Simulation summary

Calculations on Li2CdSn (Fm-3m) with r2SCAN yield an average volume per atom of 18.7 Å3/atom.
With r2SCAN, we obtain for ordered KI1.5Cl0.5 (#166) an average volume per atom of 45.0 Å3/atom.
With r2SCAN, we obtain for CaZr5C3 (#11) an average volume per atom of 18.9 Å3/atom.
Calculations on GeW2O7 (#4) with r2SCAN+U+rVV10 yield an average volume per atom of 11.0 Å3/atom.
With r2SCANh, we obtain for PrY3H6 (#164) an average volume per atom of 14.4 Å3/atom.
Calculations on Rh2Si3Bi (P21/m) with r2SCAN yield an average volume per atom of 17.5 Å3/atom.
With r2SCAN, we obtain for W2N3 (Cm) an average volume per atom of 10.9 Å3/atom.
Calculations on Cu3Ni2W2S11 (#143) with r2SCAN+rVV10 yield an average volume per atom of 17.8 Å3/atom.
With r2SCAN+U, we obtain for Ni7O8 (#12) an average volume per atom of 9.5 Å3/atom.
With r2SCAN+rVV10, we obtain for CuGa2RhS5 (R3m) an average volume per atom of 18.5 Å3/atom.
With r2SCAN, we obtain for Co2PdZn2 (#139) an average volume per atom of 12.6 Å3/atom.
With r2SCAN, we obtain for MgFeAlSbTe3 (#7) an average volume per atom of 30.7 Å3/atom.
Calculations on SrScZrN3 (#59) with r2SCAN yield an average volume per atom of 14.7 Å3/atom.
Calculations on MgCdSi (P21/m) with r2SCAN yield an average volume per atom of 21.2 Å3/atom.
With r2SCAN, we obtain for Ba3Mo2As4 (#8) an average volume per atom of 29.2 Å3/atom.
With r2SCAN, we obtain for HfNbNi2 (R-3m) an average volume per atom of 14.8 Å3/atom.
With r2SCAN+U, we obtain for Cu2SiO4 (#148) an average volume per atom of 11.2 Å3/atom.
With r2SCAN+U, we obtain for FeSc3O6 (Ibca) an average volume per atom of 11.6 Å3/atom.
With r2SCAN, we obtain for AuRuO2 (#113) an average volume per atom of 12.6 Å3/atom.
Calculations on SbTeI (P3m1) with r2SCAN+rVV10 yield an average volume per atom of 36.4 Å3/atom. When SbTeI (C2/m) is measured, the volume is 34.63 Å³/atom (diffraction).
With r2SCAN+U+rVV10, we obtain for SeF4 (P212121) (no spin) an average volume per atom of 14.5 Å3/atom.
Calculations on SrFeO2 (Cmcm) with r2SCAN yield an average volume per atom of 14.9 Å3/atom. When SrFeO2 (P4/mmm) is measured, the volume is 13.84 Å³/atom (diffraction).
Calculations on HfInPo (#164) with r2SCAN+rVV10 yield an average volume per atom of 29.6 Å3/atom.
Calculations on CuZn3O3 (Pm) with r2SCAN yield an average volume per atom of 11.8 Å3/atom.